Crystal  Space group  System  Functional  Remark  Result  experiment
Al2B4N3P3  Amm2  -  r2SCAN+rVV10  -  heat of formation -0.40 eV/atom  -
PtPd  #166  constrained to the PdNi lattice  r2SCAN+rVV10  -  density of states N(E) averaged over approximately EF ± 0.2 eV 1.232 states/eV per atom; mean carrier speed at the Fermi energy 4.939 10⁵ m/s  -
ordered In0.5Al0.5Sb0.25As0.75  #160  -  PET-OMat-S (machine-learned potential)  -  mean atomic volume 28.0 A^3/atom  -
TaInSr2O6  #12  -  PBE  -  heat of formation -2.69 eV/atom  -
MoNbSe2Te2  #10  -  PBE  -  average distance from the Mo site to its 6 nearest neighbors 2.637 Å  -
2H-copper gallium oxide  #194  -  GW (G₀W₀@PBE)  -  calculated Eg (direct) 3.265 eV  CuGaO2 (Pna21): band gap 1.47 eV (powder, diffuse reflectance absorption edge)
Mg2Cu2S3Se  P3m1  -  PBEsol  -  mean atomic volume 20.4 A^3/atom  -
ordered GeS0.5Se0.5  -  sheet, biaxial strain ε∥ = -1.2%  LDA  doubtful  conduction band minimum below the vacuum level 3.63 eV  -
ordered SrHf0.5Ti0.5O3  #38  (010) plane strained biaxially by -2.4%  SevenNet-0 (machine-learned potential)  -  elastic strain energy 14.07 meV per atom; ⟨σ∥⟩ (tension positive) -7.291 GPa  -
SnMoS3Te  P3m1  -  LDA  -  density of states N(E) averaged over approximately EF ± 0.2 eV 0.442 states/eV per atom  -
t-zirconia  -  [001] axis strained by +2.4%, remaining dimensions unchanged  GW (G₀W₀@PBE)  -  calculated Eg (direct) 5.672 eV  ZrO2 (tetragonal, P42/nmc): smallest direct gap 5.87 eV (film, nanostructure, 5 nm layers in Al2O3 nanolaminate, Al2O3 absorption subtracted, optical transmission and reflection)
Cu2TiCo  #47  -  PBEsol  -  incompressibility 180 GPa  -
Ge5Si3  P3m1  +0.5% biaxial strain in the (0001) plane  LDA  -  elastic strain energy 0.638 meV per atom; ⟨σ∥⟩ (tension positive) 0.990 GPa  -
WHf2SiO8  #119  -  PBEsol  without LO-TO splitting  highest optical phonon frequency at Γ 931 1/cm  -
TaWN2  P-6m2  -  LDA  doubtful: it includes the strain energy of another functional's geometry  heat of formation -1.00 eV/atom  -
CdMn  #221  -  PBE  not the ground state  mean atomic volume 17.7 A^3/atom  -
Ni3PtGeSi3  #6  (001) biaxial strain, ε∥ = +2%, ε⊥ = 0  PBEsol  -  average nearest-neighbor distance ⟨dNN⟩ 2.345 Å; minimum distance from Ni to its nearest neighbors 2.267 Å; longest Ni bond length in the first coordination shell 2.842 Å  -
In2Si2O7  C2/m  -  PBE  -  average distance from the In site to its 6 nearest neighbors 2.203 Å  -
WSSe  -  sheet, uniaxial strain εxx = +0.75%, x ∥ shortest lattice vector  WC  doubtful  conduction band minimum below the vacuum level 3.22 eV  -
TiO2(B)  C2/m  +3% biaxial strain in the (001) plane  GFN1-xTB (tight binding)  doubtful  CBM effective mass 2.84 m₀  unstrained TiO2 (anatase, I41/amd): electron mass 1 m_e (approximate)
MnB2  P6/mmm  at 20 GPa  PBEsol  -  volume strain εV -6.612 %  -
CuAl3  C2/m  +2.4% uniaxial strain along [100], other dimensions held  r2SCAN  -  calculated energy gap 0.00 eV  -
MoW2S5Se  -  sheet  PBE  -  calculated Eg (direct) 1.743 eV  -
tetragonal barium titanate  -  -  CHGNet 0.3.0+D3(BJ) (machine-learned potential)  -  mean atomic volume 13.1 A^3/atom  volume 12.85 Å³/atom (diffraction)
PtRb2H6  #225  -  PBEsol  -  mean atomic volume 16.6 A^3/atom  -
tin diselenide  #205  -  MACE-MPA-0 (machine-learned potential)  doubtful: it includes the strain energy of another functional's geometry  E − E_1T 206.6 meV per atom  -
ordered Sn0.2Si0.8C  #156  uniaxial [1-100] strain of +3%  GFN1-xTB (tight binding)  -  mean atomic volume 11.9 A^3/atom  -
GeSi2N4  Pm  -0.5% biaxial strain in the (100) plane  PBEsol  -  longest Si bond length in the first coordination shell 1.764 Å; out-of-plane strain normal to (100) 0.400 %  -
WV2HfN4  #156  at 4.5 GPa  PBE  -  calculated energy gap 0.00 eV  -
Y3Si2Br  P-3m1  -  PET-OMAD-S (machine-learned potential)  without LO-TO splitting  highest optical phonon frequency at Γ 294 1/cm  -
MoNbTe4  #187  -  rVV10  -  density of states N(E) averaged over approximately EF ± 0.2 eV 0.550 states/eV per atom  -
BiWI  #187  at 2 GPa  LDA  -  density of states N(E) averaged over approximately EF ± 0.2 eV 0.915 states/eV per atom  -